{"formula": "Nb₂CoLaO₇Br", "sg": "P4/mmm", "case": "biaxially strained by -0.75% in the (001) plane", "xc": "r²SCAN", "net magnetic moment μ [μB/atom]": 0.25}
{"formula": "Al₄AgCo₃", "sg": "P3m1", "case": "keeping the Co₃CuAl₄ lattice", "xc": "r2SCAN+rVV10", "net magnetic moment μ [μB/atom]": 0.58}
{"formula": "HfCr₄Se₈", "sg": "P3̄m1", "xc": "LDA", "net magnetic moment μ [μB/atom]": 0.82}
{"formula": "WRu", "sg": "Pm-3m", "xc": "mBEEF", "net magnetic moment μ [μB/atom]": 0.47}
{"formula": "MoPt₂S₆", "sg": "C2/m", "xc": "rVV10", "net magnetic moment μ [μB/atom]": 0.20}
{"formula": "CoCs₂H₄", "sg": "I4/mmm", "xc": "GGA-PBEsol", "net magnetic moment μ [μB/atom]": 0.14}
{"formula": "Co₆Pd", "sg": "C2/m", "xc": "GGA-PBEsol", "net magnetic moment μ [μB/atom]": 1.49}
{"formula": "Co₇Mn", "sg": "Fm3̄m", "case": "biaxially strained by +1% in the (110) plane", "xc": "r²SCAN", "net magnetic moment μ [μB/atom]": 1.94}
{"formula": "Au₂SmGe₂", "sg": "I4/mmm", "xc": "r²SCAN", "net magnetic moment μ [μB/atom]": 1.15}
{"formula": "Fe3B", "sg": "I-42m", "case": "-3% biaxial strain in the (001) plane", "xc": "HSE", "net magnetic moment μ [μB/atom]": 1.87}
{"formula": "Hg₅Cu₄Mn", "sg": "P4/mmm", "case": "(001)-plane biaxial strain: +2.4%, cell clamped out of plane", "xc": "GGA-PBEsol", "net magnetic moment μ [μB/atom]": 0.39}
{"formula": "Al₈Mn₄U", "sg": "I4/mmm", "xc": "GGA-PBEsol", "remark": "doubtful", "net magnetic moment μ [μB/atom]": 0.41}
{"formula": "Ga₂CuRu₄Mn", "sg": "P4/mmm", "xc": "GGA-PBEsol", "net magnetic moment μ [μB/atom]": 0.27}
{"formula": "PbFe2Cl6", "sg": "P-31m", "xc": "HSE", "net magnetic moment μ [μB/atom]": 0.89}
{"formula": "Al₅CoMn₄", "sg": "P4/mmm", "xc": "AM05", "net magnetic moment μ [μB/atom]": 0.90}
{"formula": "SnV₂TiS₈", "sg": "P2/m", "xc": "r2SCAN+D3(BJ)", "net magnetic moment μ [μB/atom]": 0.17}
{"formula": "BiCeTe", "sg": "P4/nmm", "case": "biaxially strained by -4.5% in the (100) plane", "xc": "GGA-PBEsol", "net magnetic moment μ [μB/atom]": 0.22}
{"formula": "La2MnRu3As4", "sg": "P-4m2", "xc": "r²SCAN", "net magnetic moment μ [μB/atom]": 0.36}
{"formula": "Ni₃PdRu₃Fe₇", "sg": "P4mm", "xc": "r²SCAN", "remark": "doubtful", "net magnetic moment μ [μB/atom]": 1.50}
{"formula": "ZrMn2", "sg": "Fd-3m", "xc": "GGA-PBEsol", "net magnetic moment μ [μB/atom]": 0.46}
{"formula": "Pd₅Fe₃", "sg": "P4/mmm", "case": "uniaxial strain ε = -0.8% along [100]", "xc": "GGA-PBEsol", "net magnetic moment μ [μB/atom]": 1.32}
{"formula": "IrCo₅", "sg": "P4/mmm", "case": "biaxially strained by -1% in the (001) plane", "xc": "GGA-PBEsol", "net magnetic moment μ [μB/atom]": 1.28}
{"formula": "Gd₂C", "sg": "R3̄m", "xc": "PBEsol+U", "net magnetic moment μ [μB/atom]": 5.14, "experiment": "saturation moment per atom 5.2 μB (anti-CdCl2-type layered rhombohedral, single crystal, 2 K, vibrating sample magnetometry)"}
{"formula": "TaCoPtAl", "sg": "F-43m", "xc": "WC", "net magnetic moment μ [μB/atom]": 0.31}
{"formula": "IrBa₄O₆", "sg": "R3̄c", "xc": "HSEsol", "net magnetic moment μ [μB/atom]": 0.09}
{"formula": "CuUP₂", "sg": "I4/mmm", "xc": "LDA", "net magnetic moment μ [μB/atom]": 0.35, "experiment": "saturation moment per atom 0.245 μB (single crystal, magnetisation)"}
{"formula": "CuNd₂O₄", "sg": "I4/mmm", "case": "at a pressure of 4.5 GPa", "xc": "GGA-PBEsol", "net magnetic moment μ [μB/atom]": 0.80}
{"formula": "Ni₅PdPt₄", "sg": "P4/mmm", "xc": "OFR2", "net magnetic moment μ [μB/atom]": 0.54}
{"formula": "CuUKS₃", "sg": "Cmcm", "case": "ε = +1.5% along [001], all other strain components zero", "xc": "AM05", "net magnetic moment μ [μB/atom]": 0.33}
{"formula": "Pd₇V", "sg": "Fm3̄m", "xc": "optB86b-vdW", "net magnetic moment μ [μB/atom]": 0.17}
{"formula": "Cu₄LiMn₇", "sg": "Pmm2", "xc": "r²SCAN", "net magnetic moment μ [μB/atom]": 1.56}
{"formula": "AlSnIr₂Fe₂Ti₂", "sg": "P4̄m2", "case": "ε = -3% along [110], all other strain components zero", "xc": "GGA-PBEsol", "net magnetic moment μ [μB/atom]": 0.12}